How well do first-principles methods describe PdSe2 (Pbca)?

Band gap. Calculations give 0.00 eV with PBEsol, 0.00 eV with rev-vdW-DF2, 0.00 eV with TPSS, 0.00 eV with optB86b-vdW, 0.00 eV with optPBE-vdW, 0.00 eV with SCAN, 0.00 eV with r2SCAN and 0.00 eV with LDA. Experiment gives 0.4 eV (thermal gap), 0.5 eV (layered pentagonal, optical transmission and reflection) and 0.49 eV (layered pentagonal, 300 K, photoconductor spectral response).

Volume. Calculations give 19.17 Å³/atom with LDA, 20.97 Å³/atom with optPBE-vdW, 19.4 Å³/atom with PBEsol, 20.09 Å³/atom with optB86b-vdW, 20.21 Å³/atom with r2SCAN and 20.12 Å³/atom with rev-vdW-DF2. Experiment gives 21.20 Å³/atom (diffraction).

Density. Calculations give 7.273 g/cm³ with rev-vdW-DF2 and 7.542 g/cm³ with PBEsol. In the lab it is 6.77 g/cm³ (distorted pyrite-type orthorhombic).